Simulation summary

[r2SCAN] AgCuO2 [P21/c]: shear modulus = 32.4 GPa, Young's modulus = 87.9 GPa, Poisson ratio = 0.35, density = 7.30 g/cm³, hydrostatic bulk modulus = 97.2 GPa, universal anisotropy index = 2.8; vs experiment: AgCuO2 (C2/m): bulk modulus 118.2 GPa (high-pressure X-ray powder diffraction to 36 GPa)
[r2SCAN] tetragonal Ga4AgPd3Ba2 [P-4m2]: plasma frequency = 4.19 eV, rms Fermi velocity = 5.14 ×10⁵ m/s, resistivity times mean free path = 15.4 ×10⁻¹⁶ Ω m², lowest plasma frequency = 3.07 eV, highest plasma frequency = 4.66 eV, resistivity times mean free path along best axis = 12.2 ×10⁻¹⁶ Ω m²
[r2SCAN] VCoIr6 [P4/mmm]: magnetic moment = 0.0 μB per atom
[r2SCAN] hexagonal In4Pt4Y [P63/mmc]: volume = 20 Å³ per atom
[r2SCAN] orthorhombic GaY3 [Immm]: nearest neighbours (Y–Ga) = 3.03 Å
[r2SCAN] hexagonal K3Ge2Nb3O13 [P-62m]: quadrupole coupling size (Nb) = 45.7 MHz, highest NQR line (Nb) = 7.60 MHz
[r2SCAN+U] La2ScVO6 [P21/c]: elastic constant (C11) = 297 GPa, elastic constant (C12) = 126 GPa, elastic constant (C13) = 125 GPa, elastic constant (C22) = 252 GPa, elastic constant (C23) = 117 GPa, elastic constant (C33) = 258 GPa
[r2SCAN+rVV10] tetragonal ScGdSb [P4/nmm]: nearest neighbours (Sc–Sb) = 3.03 Å, nearest neighbours (Gd–Sb) = 3.17 Å